HSE06 run on orthorhombic GaInPSb (space group Pmm2, No. 25) finished: theoretical energy band gap = 0.6 eV
RS-DDH run on tetragonal B2NP (space group P-4m2, No. 115), (110)-plane biaxial strain: -1.5% finished: theoretical energy band gap = 1.9 eV
r2SCAN+rVV10 run on orthorhombic PbFe (space group Cmmm, No. 65) finished: net magnetic moment μ = 1.4 μB/atom
r²SCAN run on tetragonal PbSr4Te5 (space group I4/mmm, No. 139) (remark: without LO-TO splitting) finished: ω_max(Γ) = 137 1/cm
PBEsol run on monoclinic NbTi2C2 (space group C2/c, No. 15) (remark: without LO-TO splitting) finished: ω_max(Γ) = 672 1/cm
r²SCAN run on tetragonal GaCd2CuS4 (space group I-4, No. 82) (remark: doubtful: two programs disagree under PBEsol) finished: volume per atom = 22 Å^3/atom
r²SCAN run on orthorhombic Pt8La2SrBa (space group Immm, No. 71), using the BaSrLa2Au8 cell parameters finished: mean nearest-neighbor separation = 2.943 angstrom, average distance from the Pt site to its 3 nearest neighbors = 2.763 angstrom
rVV10 run on trigonal ZrHf2Se2Te4 (space group P3m1, No. 156) finished: formation enthalpy = -0.9 eV/atom
rVV10 run on cubic perovskite FeSrO3 finished: net magnetic moment μ = 0.7 μB/atom [measured: saturation moment per atom 0.7 μB (in a saturating field, 4 K, pulsed-field magnetization along [111])]
r2SCAN+D3(BJ) run on pyrite-type SiN2, uniaxial strain ∥ [110]: +1.5% finished: theoretical minimum direct band gap = 6.195 eV
HSE06 run on orthorhombic ordered Si0.75Ge0.25O2 (space group Pmmm, No. 47) finished: formation enthalpy = -2.5 eV/atom
PBEsol0 run on rhombohedral AuSr2As (space group R-3m, No. 166) finished: theoretical energy band gap = 1.1 eV
r2SCAN+rVV10 run on CdBe3STe3 (space group R3m) finished: m_h* (harmonic average over directions) = 0.365 mₑ
AM05 run on orthorhombic IrV (space group Cmcm, No. 63) (remark: doubtful: it includes the strain energy of another functional's geometry) finished: formation enthalpy = -0.5 eV/atom
PET-OMAD-S (machine-learned potential) run on tetragonal Ru6WNbSi4 (space group I4/mmm, No. 139), uniaxial strain ∥ [001]: +1% (remark: without LO-TO splitting) finished: ω_max(Γ) = 400 1/cm
HSE06 run on rhombohedral Lu4Ba3O9 (space group R32, No. 155) finished: theoretical minimum direct band gap = 4.774 eV [measured: Lu4Ba3O9 (R3): band gap 5.64 eV (powder, diffuse reflectance)]
r²SCAN run on monoclinic GaInAlBAs4 (space group Pm, No. 6), at 1.5 GPa finished: volume per atom = 21 Å^3/atom
r2SCANh run on RbZnAs (space group P63/mmc) finished: volume per atom = 28 Å^3/atom
r²SCAN run on tetragonal ordered SrS0.5Se0.5 (space group P4/mmm, No. 123), -2.25% biaxial strain parallel to (110), zero out-of-plane strain finished: theoretical minimum direct band gap = 2.634 eV
HSE06 run on trigonal In2GaAs2Sb (space group P3m1, No. 156) finished: volume per atom = 29 Å^3/atom
HISS run on triclinic SnTiNb2S8 (space group P-1, No. 2) finished: average DOS within approximately ±0.4 eV of the Fermi level = 0.309 states/eV per atom
r²SCAN run on CuHg2GaS4 (space group I-4) finished: ρ_calc = 6.257 g/cm3, mean nearest-neighbor separation = 2.363 angstrom, a = 5.663 angstrom, c-axis lattice parameter = 10.97 angstrom, mean S–neighbor distance (4 nearest neighbors) = 2.434 angstrom
SevenNet-l3i5 (machine-learned potential) run on trigonal PbSrLi2P2 (space group P-3m1, No. 164) finished: compression modulus = 47 GPa
HSE06 run on orthorhombic Al2In3P4Sb (space group Imm2, No. 44), uniaxial strain ∥ [100]: -0.8% finished: longest In–X distance (X = first-shell neighbor) = 2.748 angstrom, average transverse strain = 0.208 %